Compound & Space group & Case & Theory & Remark & Result & measured \\
\hline
zinc-blende indium phosphide & F$\bar{4}$3m & at 4 GPa & WC & - & volume 24 Å3/atom & InP (F-43m) at ambient pressure: volume = 25.03 Å³/atom (diffraction) \\
cubic rubidium magnesium fluoride & - & - & PBEsol & - & E$_f$ -3.3 eV per atom & - \\
bismuth-I & - & - & LDA & doubtful & DOS within ~0.2 eV of E$_F$ 0.056 states/eV per atom & - \\
rhombohedral LiPF$_6$ (lithium hexafluorophosphate) & R$\bar{3}$ & - & PBEsol & doubtful & volume 11 Å3/atom & - \\